Computed values

PBE+D3 predicts that orthorhombic SrIn₂O₄ (strontium indium oxide) (Pnma) has a calculated least direct gap of 1.98 eV. Measurements on it find a band gap of 3.6 eV (tunnel structure).
r²SCAN gives gadolinium orthoaluminate perovskite a calculated least direct gap of 4.86 eV. Experiment gives it an optical gap of 7.08 eV (host exciton energy).
CAM-B3LYP predicts that cubic spinel germanium(IV) nitride (using the r²SCAN-relaxed structure) has a calculated least direct gap of 6.49 eV.
PBE0 gives defect chalcopyrite zinc selenogallate (using the r²SCAN-relaxed structure) a calculated least direct gap of 3.15 eV. Experiment gives it a band gap of 2.2 eV (defect chalcopyrite, 298 K, approximate).
B3LYP gives tetragonal CuAlTe₂ (copper aluminum telluride) (I4̄2d) (structure from r2SCAN with the rVV10 vdW correction) a calculated least direct gap of 2.56 eV. Experimentally, it has a band gap of 2.06 eV.
r2SCAN0 gives rhombohedral Ni₃TeO₆ (trinickel tellurate) (R3) (at the r2SCAN+U geometry) a calculated least direct gap of 4.71 eV. In the lab, it shows an optical gap of 2.6 eV (roughly, the onset of strong interband transitions, at 4.2 and 300 K, from optical transmittance, on a single crystal).
RPBE gives ZrO2 (P42/nmc) a calculated least direct gap of 4.15 eV. Measurements on ZrO2 (tetragonal, P42/nmc) find a smallest direct gap of 5.87 eV (film, nanostructure, 5 nm layers in Al2O3 nanolaminate, Al2O3 absorption subtracted, optical transmission and reflection).
HSE06, corrected for spin-orbit coupling predicts that orthorhombic InKO₆Te₂ (Pnma) has a calculated least direct gap of 4.27 eV.